DFT results

## hcp Pd (space group P63/mmc)
GFN1-xTB (tight binding) results
volume: 15.9 Å³ per atom
observed: Pd (Fm-3m): volume 14.75 Å³/atom (diffraction)

## rhombohedral NbTi3C4 (space group R-3m)
LDA results
volume: 10.0 Å³ per atom